Calculated properties

Task: estimate the PBE result for tetragonal CoNbMo<sub>2</sub>O<sub>10</sub> [P4mm, tetragonal].
Answer: m<sub>e</sub>* 1.18 m_e

Q: What does PBE give for Ta2Nb5P7 [C2/m]?
A: The DOS near E<sub>F</sub> (about ±0.4 eV) is 0.598 states/eV per atom.

Task: estimate the PBE+D3(BJ) result for TiSn3S4Se4 [P3m1] (+0.75% biaxial strain in the (0001) plane).
Answer: unit-cell edge length a 3.711 Å, unit cell dimension c 23.52 Å, D<sub>calc</sub> 5.021 g/cm3, average nearest-neighbor distance 2.609 Å, shortest Se–neighbor distance in the first coordination shell 2.625 Å and longest Se–neighbour distance in the first coordination sphere 2.698 Å

Task: estimate the PET-OMat-S (machine-learned potential) result for MgPb3Zn2Te6 [P3m1] (remark: without LO-TO splitting).
Answer: highest optical phonon frequency at Γ 241 cm-1

Task: estimate the TPSS result for trigonal Hf<sub>2</sub>N<sub>2</sub>S [P-3m1, trigonal].
Answer: reciprocal of the direction-averaged inverse hole effective mass 0.409 m_e

Task: estimate the HSE06 result for TiO2 [P42/mnm] (on the lattice of GeO2).
Answer: calculated bandgap energy 3.4 eV
When unstrained TiO2 (rutile, P42/mnm) is measured, the band gap is 3.1 eV (nominal reported gap).

Q: What does WC give for trigonal TiOTe [P3m1, trigonal]?
A: The DOS near E<sub>F</sub> (about ±0.2 eV) is 0.665 states/eV per atom and the mean Fermi velocity ⟨v<sub>F</sub>⟩ is 1.964 10⁵ m/s.

Q: What does PBE0@PBE give for defect chalcopyrite CdAl<sub>2</sub>S<sub>4</sub>?
A: The calculated E<sub>g</sub> (direct) is 4.631 eV.
In experiments on it, the optical gap is 3.94 eV (assuming a direct transition, at 85 K, from optical transmittance and reflectance, on a single crystal).

Q: What does HSE06@PBE give for tetragonal NaBaZrBiO<sub>6</sub> [P4/nmm, tetragonal]?
A: The calculated bandgap energy is 2.8 eV.

Q: What does PBEsol give for cubic OsS<sub>2</sub> [Pa-3, cubic] (lattice parameters set to OsSe<sub>2</sub> values)?
A: The average nearest-neighbor distance is 2.471 Å and the average distance from the S site to its 4 nearest neighbors is 2.473 Å.

Task: estimate the r2SCAN+D4 result for AgBiAsI [R3m].
Answer: frequency of the lowest Γ-point optical mode (negative values denote imaginary frequencies) 40.96 cm-1

Task: estimate the PET-OMat-S (machine-learned potential) result for a freestanding sheet of TaS<sub>2</sub> (+2% in-plane biaxial strain).
Answer: ΔE vs. the undeformed cell 11.34 meV atom⁻¹ and avg. in-plane σ<sub>2D</sub> (tension > 0) 2.765 N/m

Q: What does PBE give for trigonal ordered Ga<sub>0.5</sub>Al<sub>0.5</sub>As<sub>0.5</sub>Sb<sub>0.5</sub> [P3m1, trigonal] ((0001)-plane biaxial strain: -0.5%)?
A: The calculated bandgap energy is 0.0 eV.

Task: estimate the PBEsol result for orthorhombic KInOSe [Pmm2, orthorhombic] (under uniaxial strain of -2.4% in the [100] direction).
Answer: volume 25 Å³ per atom

Q: What does PW91+U give for ScYN2 [P-6m2] (at 5 GPa)?
A: The volume is 15 Å³ per atom.

Task: estimate the PBEsol result for tetragonal La<sub>2</sub>RuAlO<sub>6</sub> [P4/mmm, tetragonal] (at p = 4.5 GPa).
Answer: net magnetic moment μ 0.0 μ_B/atom